[non-SCC DFTB (tight binding)] C in Fd-3m, +1% biaxial strain in the (111) plane (remark: without LO-TO splitting): top zone-centre optical mode = 1353 cm^-1; vs experiment: unstrained C (diamond, Fd-3m): highest zone-centre phonon = 1332 cm⁻¹ (single crystal, T2g, Raman)
[r2SCAN] CdNaSb in Pnma, -2.4% biaxial strain in the (100) plane: E_strain = 9.267 meV atom⁻¹, average in-plane stress (tensile positive) = -2.392 GPa
[LDA] fct PtFe: density of electronic states g(E) within roughly 0.2 eV on either side of the Fermi level = 0.772 states/eV per atom, average electron speed at the Fermi level = 4.356 10⁵ m/s, spin polarisation of the electronic states near the Fermi level = -12.77 %, largest single-site spin moment (m_max) = 2.659 μ_B; vs experiment: ordered moment = 2.8 μB (for Fe, by neutron diffraction, on a bulk sample)
[PBE] ordered Hf0.5Ti0.5O2 in Pnc2, +1.2% biaxial strain in the (001) plane: harmonic average of the effective mass of holes over crystal directions = 1.482 m_0, E_strain = 3.283 meV atom⁻¹, average in-plane stress (tensile positive) = 3.997 GPa
[BLYP] C15b AuBe5: volume per atom = 9.4 A^3/atom; vs experiment: volume = 9.44 Å³/atom (diffraction)
[PBE+rVV10L] rhombohedral Bi (remark: doubtful): density of electronic states g(E) within roughly 0.4 eV on either side of the Fermi level = 0.173 states/eV per atom
[SCAN] Zr2CSi in Pmmn: density of electronic states g(E) within roughly 0.2 eV on either side of the Fermi level = 0.229 states/eV per atom
[PBE+D3(BJ)] HfSnS4 in P-3m1, +1% uniaxial strain along [11-20]: mean ε_trans = -0.216 %
[SCAN] TiN in Fm-3m, on the lattice of TiC: density of electronic states g(E) within roughly 0.2 eV on either side of the Fermi level = 0.444 states/eV per atom, average electron speed at the Fermi level = 6.866 10⁵ m/s
[r2SCAN] Al2WTi in Pmmm, +4.5% shear strain between [001] and [010]: density of electronic states g(E) within roughly 0.2 eV on either side of the Fermi level = 0.464 states/eV per atom, average electron speed at the Fermi level = 4.526 10⁵ m/s, E_strain = 12.14 meV atom⁻¹, shear stress = 5.560 GPa
[PBEsol] PbO, sheet, +1.5% biaxial strain in its plane: computed E_g = 2.43 eV
[LDA] SnTiPb2O6 in I4/m: electron effective mass = 0.33 m_0
[AM05] GaSc4YN6 in Cm: harmonic average of the effective mass of holes over crystal directions = 0.635 m_0
[PBEsol] AgScGe in P-62m: volume per atom = 17.8 A^3/atom
[PBE] Co5IrMoTa in Amm2, +2% biaxial strain in the (001) plane: volume per atom = 12.7 A^3/atom
[AM05] TiMoVN3 in Imm2: volume per atom = 9.3 A^3/atom
[PBEsol] CdGeI6, sheet, +0.8% biaxial strain in its plane: ionisation energy = 6.11 eV
[SCAN] AlBNAs in P-6m2, +0.5% biaxial strain in the (0001) plane: electron effective mass = 0.26 m_0
[PBE+D3(BJ)] ordered Sb2Se1.5S1.5 in Pmn21, -2.4% biaxial strain in the (010) plane (remark: doubtful: the k-points may have missed a band edge, or a crossing of bands): computed E_g = 0.87 eV; vs experiment: Sb2Se1.5S1.5 (alloy, Pnma): band gap = 1.33 eV (nanostructure, optical absorption)
[PBE+D3(BJ)] WSSe in P-3m1, -1% uniaxial strain along [11-20]: harmonic average of the effective mass of holes over crystal directions = 0.765 m_0, E_strain = 1.348 meV atom⁻¹, uniaxial stress (+ tensile, − compressive) = -2.255 GPa
[PET-OMat-S (machine-learned potential)] ordered PbS0.5Se0.5 in R-3m, at 4.5 GPa: volume per atom = 26.4 A^3/atom
[r2SCAN0] ScInN2 in R-3m: computed min. direct gap = 4.839 eV
[PET-OMAD-S (machine-learned potential)] CdSiN2 in P3m1: bulk modulus B = 155 GPa
[PBE] Al2InN3 in Cmc21 (remark: without LO-TO splitting): top zone-centre optical mode = 697 cm^-1